Computed values

Compound	Symmetry	Functional	Remark	Result	measured
CdHg2S3	Cmc21	MACE-MPA-0+D3(BJ) (machine-learned potential)	-	shear modulus (Hill average) 12.01 GPa; Young's modulus (Hill average) 33.59 GPa; Poisson's ratio (Hill average) 0.398; longitudinal speed of sound in a polycrystal 3.292 km/s; transverse speed of sound in a polycrystal 1.356 km/s; elastic Debye temperature 154.6 K	-
Hg2Cd3SeTe4	#119	Stillinger-Weber (force field)	-	shear modulus (Hill average) 18.38 GPa; Young's modulus (Hill average) 48.42 GPa; elastic constant C11 71.06 GPa; elastic constant C12 26.92 GPa; elastic constant C13 34.70 GPa; elastic constant C33 62.37 GPa	-
Si3GeSn2	#156	MACE-MPA-0 (machine-learned potential)	-	shear modulus (Hill average) 26.45 GPa; Young's modulus (Hill average) 70.16 GPa; elastic constant C11 104.7 GPa; elastic constant C12 48.99 GPa; elastic constant C13 46.20 GPa; elastic constant C33 114.7 GPa	-
CsTcF6	Fm-3m	SevenNet-0 (machine-learned potential)	-	shear modulus (Hill average) 2.82 GPa; Young's modulus (Hill average) 7.76 GPa; elastic constant C11 23.80 GPa; elastic constant C12 3.99 GPa; elastic constant C44 0.76 GPa; Poisson's ratio (Hill average) 0.378	-
Al2TiSi	#63	PET-MAD-S 1.6 (machine-learned potential)	-	shear modulus (Hill average) 55.03 GPa; Young's modulus (Hill average) 140.0 GPa; Poisson's ratio (Hill average) 0.272; longitudinal speed of sound in a polycrystal 7.064 km/s; transverse speed of sound in a polycrystal 3.952 km/s; elastic Debye temperature 527.5 K	-
K2CsF3	#164	N12	-	shear modulus (Hill average) 14.91 GPa; Young's modulus (Hill average) 37.97 GPa; elastic constant C11 46.40 GPa; elastic constant C12 17.52 GPa; elastic constant C13 19.58 GPa	-
Au2Ni	#139	PET-OMat-S (machine-learned potential)	-	shear modulus (Hill average) 31.04 GPa; Young's modulus (Hill average) 87.09 GPa; elastic constant C11 174.9 GPa; elastic constant C12 132.7 GPa; elastic constant C13 141.9 GPa; elastic constant C33 164.1 GPa	-
Cd4S2SeTe	P-4m2	PET-MAD-S 1.6 (machine-learned potential)	-	shear modulus (Hill average) 16.05 GPa; Young's modulus (Hill average) 43.53 GPa; elastic constant C11 77.56 GPa; elastic constant C12 30.17 GPa; elastic constant C13 44.02 GPa; elastic constant C33 61.48 GPa	-
Fe7Pt2	#162	EAM (force field)	doubtful: the cell is unstable against strain in DFT	shear modulus (Hill average) 32.92 GPa; Young's modulus (Hill average) 91.84 GPa; elastic constant C11 243.4 GPa; elastic constant C12 124.2 GPa; elastic constant C13 82.43 GPa; elastic constant C33 250.0 GPa	-
GaInSb2	#156	DFT (PBEsol)	-	shear modulus (Hill average) 23.94 GPa; Young's modulus (Hill average) 61.19 GPa; elastic constant C11 79.16 GPa; elastic constant C12 31.91 GPa; elastic constant C13 23.42 GPa; elastic constant C33 97.80 GPa	-
ZrLiKF6	#149	PET-MAD-S 1.6 (machine-learned potential)	-	shear modulus (Hill average) 15.05 GPa; Young's modulus (Hill average) 38.65 GPa; elastic constant C11 56.97 GPa; elastic constant C12 24.68 GPa; elastic constant C13 17.68 GPa; elastic constant C33 40.31 GPa	-
ZrSiO4	P63mc	DFT (PBEsol)	-	shear modulus (Hill average) 20.12 GPa; Young's modulus (Hill average) 56.80 GPa; elastic constant C11 137.4 GPa; elastic constant C12 96.71 GPa; elastic constant C13 89.84 GPa	ZrSiO4 (I41/amd): shear modulus = 109.3 GPa (single crystal, 295 K, Voigt-Reuss-Hill average of measured adiabatic elastic constants); ZrSiO4 (zircon, I41/amd): Young's modulus = 226 GPa (ceramic, sintered product)
AlTl3Ca2	#8	MACE-MPA-0 (machine-learned potential)	-	shear modulus (Hill average) 13.48 GPa; Young's modulus (Hill average) 35.65 GPa; Poisson's ratio (Hill average) 0.323; longitudinal speed of sound in a polycrystal 2.677 km/s; transverse speed of sound in a polycrystal 1.370 km/s; elastic Debye temperature 150.9 K	-
Pb4MgS5	#166	MACE-MPA-0 (machine-learned potential)	-	shear modulus (Hill average) 23.91 GPa; Young's modulus (Hill average) 62.39 GPa; elastic constant C11 76.79 GPa; elastic constant C12 36.77 GPa; elastic constant C13 42.31 GPa; elastic constant C33 83.49 GPa	-
Cd4SSe2Te	#10	PET-MAD-S 1.6 (machine-learned potential)	-	shear modulus (Hill average) 28.78 GPa; Young's modulus (Hill average) 74.87 GPa; Poisson's ratio (Hill average) 0.301; longitudinal speed of sound in a polycrystal 3.869 km/s; transverse speed of sound in a polycrystal 2.064 km/s; elastic Debye temperature 239.4 K	-
Al3InBa2	#8	PET-OMat-S (machine-learned potential)	-	shear modulus (Hill average) 27.25 GPa; Young's modulus (Hill average) 64.77 GPa; Poisson's ratio (Hill average) 0.189; longitudinal speed of sound in a polycrystal 3.978 km/s; transverse speed of sound in a polycrystal 2.465 km/s; elastic Debye temperature 263.3 K	-
OsCaBaO6	#143	MACE-MPA-0 (machine-learned potential)	-	shear modulus (Hill average) 30.77 GPa; Young's modulus (Hill average) 80.27 GPa; highest zone-centre vibration of the computed cell 758.7 cm⁻¹; energy of mixing from Ca2OsO6 and Ba2OsO6 in the P-3 structure 45.26 meV/atom; Poisson's ratio (Hill average) 0.304; longitudinal speed of sound in a polycrystal 4.212 km/s	-
CuCoRu2	#166	PET-OMat-S (machine-learned potential)	-	shear modulus (Hill average) 108.3 GPa; Young's modulus (Hill average) 276.4 GPa; elastic constant C11 390.1 GPa; elastic constant C12 139.6 GPa; elastic constant C13 104.7 GPa; elastic constant C33 374.8 GPa	-
GaPtTiLi	#216	MACE-MPA-0 (machine-learned potential)	-	shear modulus (Hill average) 66.37 GPa; Young's modulus (Hill average) 173.4 GPa; elastic constant C11 194.2 GPa; elastic constant C12 127.1 GPa; elastic constant C44 104.6 GPa; Poisson's ratio (Hill average) 0.307	-
Al8P3As4Sb	#6	PET-OMat-S+D3(BJ) (machine-learned potential)	-	shear modulus (Hill average) 39.25 GPa; Young's modulus (Hill average) 100.2 GPa; highest zone-centre vibration of the computed cell 448.9 cm⁻¹; Poisson's ratio (Hill average) 0.276; Vickers hardness (empirical estimate) 5.926 GPa; longitudinal speed of sound in a polycrystal 6.134 km/s	-
Al5CuTi	#123	EAM (force field)	doubtful: it relaxed to a cell whose proportions differ from the given one's by over 8%	shear modulus (Hill average) 18.44 GPa; Young's modulus (Hill average) 51.15 GPa; elastic constant C11 98.14 GPa; elastic constant C12 66.81 GPa; elastic constant C13 66.17 GPa; elastic constant C33 86.25 GPa	-
Zn3IrTi4	#123	PET-OMat-S (machine-learned potential)	-	shear modulus (Hill average) 43.14 GPa; Young's modulus (Hill average) 116.8 GPa; elastic constant C11 216.8 GPa; elastic constant C12 65.16 GPa; elastic constant C13 117.1 GPa; elastic constant C33 159.9 GPa	-
InGaPBi	P2221	PET-OMAD-S (machine-learned potential)	-	shear modulus (Hill average) 19.81 GPa; Young's modulus (Hill average) 52.48 GPa; Poisson's ratio (Hill average) 0.325; longitudinal speed of sound in a polycrystal 3.488 km/s; transverse speed of sound in a polycrystal 1.778 km/s; elastic Debye temperature 195.0 K	-
NiMn3	#221	MEAM (force field)	-	shear modulus (Hill average) 47.58 GPa; Young's modulus (Hill average) 128.9 GPa; elastic constant C11 188.9 GPa; elastic constant C12 126.6 GPa; elastic constant C44 63.19 GPa; Poisson's ratio (Hill average) 0.354	-